Calculations on MnFeCo [I4mm] (under uniaxial strain of -1% in the [100] direction) with MEAM (force field) yield an energy relative to the unstrained cell of 0.166 meV/atom and a uniaxial stress, positive in tension of -0.444 GPa.
Calculations on TiSnS4 [P2/m] with r2SCAN+rVV10 yield a lowest optical phonon at the zone centre (negative if imaginary) of -96.98 cm⁻¹.
Experiment gives InP (P63mc) a band gap of 1.42 eV (nanostructure, 300 K, photoluminescence). With PBE+D3, we obtain for wurtzite InP a calculated band gap of 0.6 eV.
With DFT-PBE, we obtain for ordered Hf0.25Zr0.75Si0.75Ge0.25 [Pm] a volume of 18 Å³ per atom.
With PET-MAD-S 1.6 (machine-learned potential), we obtain for InYAl2N4 [P3m1] a lowest optical phonon at the zone centre (negative if imaginary) of 60.61 cm⁻¹.
Calculations on Cu2ScGaO4 [P-3m1] with rSCAN yield a mean electron effective mass of 0.48 electron masses.
With DFT-PBE, we obtain for ordered K0.5Li0.5TaO3 [R3] ((0001) plane strained biaxially by -2.4%) a volume of 12 Å³ per atom.
When CuSO4 (CuSO4 type, Pnma) is measured, the ordered moment is 0.8 μB (for Cu, neutron diffraction). With DFT-PBE, we obtain for CuSO4 [F-43m] a density of states within about 0.2 eV of the Fermi level of 0.974 states/eV per atom, a spin polarisation near the Fermi level of -99.38 % and a largest spin moment on one atom of 0.599 μB.